GGA-PBEsol run on Ge2 Ni2 Pd3 Si1 V1 (space group Pm, No. 6) finished: volume = 14 Å³ per atom
r²SCAN run on Hf1 N8 Zr7 (space group C2/m, No. 12) finished: volume = 12 Å³ per atom
PET-OMat-S (machine-learned potential) run on Hf1 N2 Zr1 (space group P4/mmm, No. 123) finished: volume = 12 Å³ per atom
SevenNet-0 (machine-learned potential) run on Br4 Cl2 Cs1 Rb1 Sn1 (space group I4̄m2, No. 119) finished: volume = 37 Å³ per atom
r²SCAN run on Cd1 Mg1 S2 (space group P3m1, No. 156) finished: volume = 24 Å³ per atom
MACE-MPA-0 (machine-learned potential) run on S3 Y2 (space group Pbcn, No. 60) finished: volume = 25 Å³ per atom [observed: S3 Y2 (P21/m): volume = 23.57 Å³/atom (293 K, diffraction)]
revPBE+D3(BJ) run on S3 Se1 Sn2 (space group Pmc2₁, No. 26) finished: volume = 23 Å³ per atom
GGA-PBE run on hexagonal CsMgCl₃ finished: volume = 30 Å³ per atom
revPBE+D3(BJ) run on C3 In6 S2 Te1 (space group Cm, No. 8) finished: volume = 22 Å³ per atom
MACE-MPA-0 (machine-learned potential) run on Al2 Ga2 O8 Si1 (space group C2/m, No. 12) finished: volume = 10 Å³ per atom
PET-OMat-S (machine-learned potential) run on B19 MoPt finished: volume = 15 Å³ per atom
r²SCAN run on Ge1 Pt2 Si1 (space group Pmn2₁, No. 31) finished: volume = 16 Å³ per atom